Simulation summary

HSE06 hybrid DFT gives Ag2ZnIn (I-4m2) (remark: doubtful: it includes the strain energy of another functional's geometry) a formation energy of -0.02 eV per atom.

DFT (PBEsol) predicts that hexagonal ScTiB4 (No. 191) (remark: without LO-TO splitting) has a highest optical phonon frequency at Γ of 869 cm⁻¹.

BEEF-vdW predicts that rhombohedral BaPd2Si (No. 166) has a formation energy of -0.65 eV per atom.

PET-MAD-S 1.6 (machine-learned potential) gives TaPt3 (P4/mmm) (remark: without LO-TO splitting) a highest optical phonon frequency at Γ of 204 cm⁻¹.

GLLB-SC gives tetragonal Sr4PbTe5 (No. 87) (remark: doubtful) a hole effective mass (harmonic mean over directions) of 0.416 m_0.

MACE-MPA-0 (machine-learned potential) gives trigonal Hf2ZrVN4 (No. 156) a mean atomic volume of 11.1 Å³ per atom.

Measurements on C2HgN2 (I-42d) at ambient pressure find a volume of 20.64 Å³/atom (diffraction). DFT-LDA predicts that C2HgN2 (I-42d) (at 1.5 GPa) has a mean atomic volume of 17.2 Å³ per atom.

PBEsol+DMFT gives YNiZnSi2 (I-4m2) a largest lasting magnetic moment of any d shell in the paramagnetic regime of 0.014 Bohr magnetons, a largest instantaneous d-electron local moment of 0.956 Bohr magnetons and a quasiparticle mass enhancement of 1.080.

DFT (PBEsol) gives monoclinic GeSi5 (No. 12) a min. optical phonon freq. at Γ (imag. as negative) of 81.98 cm⁻¹.

DFT (PBEsol) predicts that rhombohedral ZnSnF6 (No. 148) has a calculated energy gap of 1.96 eV.

HSE06 hybrid DFT predicts that monoclinic AgAl7 (No. 10) has an average DOS within approximately ±0.2 eV of the Fermi level of 0.302 states/eV per atom.

HSE06 hybrid DFT predicts that HfTiGe4 (Amm2) (+2.4% biaxial strain in the (001) plane, other dimensions held) has a calculated energy gap of 0.00 eV.

r2SCAN meta-GGA predicts that WMoCoAl (F-43m) has an average DOS within approximately ±0.2 eV of the Fermi level of 0.174 states/eV per atom and an average v_F of 3.057 10⁵ m/s.

MACE-MPA-0 (machine-learned potential) predicts that Zn3IrSn8 (Pm-3m) has a mean atomic volume of 24.6 Å³ per atom.

rev-vdW-DF2 gives orthorhombic Ag2ZnSiS2Te2 (No. 42) an average DOS within approximately ±0.4 eV of the Fermi level of 0.087 states/eV per atom.

DFT-LDA predicts that tetragonal In7As5Sb2 (No. 119) has a calculated energy gap of 0.00 eV.

r2SCAN meta-GGA gives hexagonal YTlSe2 (No. 194) (+1% biaxial strain in the (0001) plane) (remark: without LO-TO splitting) a highest optical phonon frequency at Γ of 224 cm⁻¹.

rVV10 predicts that monoclinic Sc3BiSeTe5 (No. 8) (+2% biaxial strain in the (100) plane, other dimensions held) has a strain energy of 6.818 meV per atom and an average in-plane normal stress (+ tensile, − compressive) of 1.681 GPa.

r²SCAN+SOC predicts that MgNiTh2N4 (Pmm2) (+4.5% shear strain between [001] and [100]) has an average DOS within approximately ±0.2 eV of the Fermi level of 0.185 states/eV per atom, a strain energy of 1.884 meV per atom and a τ_shear of 0.864 GPa.

mBEEF gives orthorhombic HfIrRhNi (No. 47) a mean atomic volume of 14.0 Å³ per atom.

r²SCAN+D3(BJ) predicts that tetragonal La4SnS3 (No. 139) has an average DOS within approximately ±0.4 eV of the Fermi level of 0.433 states/eV per atom.

DFT (PBEsol) predicts that tetragonal Ir5Pt3 (No. 123) (at 2.5 GPa) (remark: without LO-TO splitting) has a highest optical phonon frequency at Γ of 204 cm⁻¹.

As measured, MgTiO3 (R3c) has a = 5.077, c = 13.716 Å (LiNbO3-type, quenched from 21 GPa and 1600 °C, measured at ambient pressure, powder X-ray diffraction). As measured, MgTiO3 (R-3) has a density of 4 g/cm³. r2SCAN meta-GGA predicts that lithium niobate-type MgTiO3 has an a-axis length of 5.069 angstrom, a c lattice constant of 13.74 angstrom, a ρ of 3.916 g cm⁻³ and an average distance from each atom to its closest neighbor of 1.888 angstrom.

In the lab, NbNi3 (I4/mmm) shows a volume of 12.14 Å³/atom (diffraction). r²SCAN+rVV10 gives γ''-NbNi3 a mean atomic volume of 11.9 Å³ per atom.

evGW0@r²SCAN gives monoclinic Ba2Nb2O7 (No. 12) (+3% uniaxial strain along [010], other dimensions held) a calculated minimum vertical band gap of 5.959 eV.

r²SCAN+SOC gives monoclinic Mg2NbPb (No. 12) a mean atomic volume of 20.3 Å³ per atom.

r2SCAN meta-GGA gives orthorhombic CaNiAg (No. 74) an intrinsic resistivity at 300 K of 18.0 uOhm cm.

r2SCAN meta-GGA gives BaMgCd (P-6m2) a mean atomic volume of 34.4 Å³ per atom.

r2SCAN meta-GGA gives Si (Ia-3) (+3% uniaxial strain along [001]) a strain energy of 9.375 meV per atom and a uniaxial normal stress (compression negative) of 5.442 GPa.

PET-OMat-S (machine-learned potential) gives trigonal CuNi2InSb (No. 156) a min. optical phonon freq. at Γ (imag. as negative) of 88.46 cm⁻¹.

r2SCAN meta-GGA predicts that tetragonal Al2Se5 (No. 87) has a mean atomic volume of 25.2 Å³ per atom.

DFT-LDA gives fcc Au (+1.5% uniaxial strain along [111], other dimensions held) a resistivity–mean free path product in the basal plane of 8.548 10⁻¹⁶ Ω m² and a product of resistivity and electron mean free path along the c direction of 8.642 10⁻¹⁶ Ω m².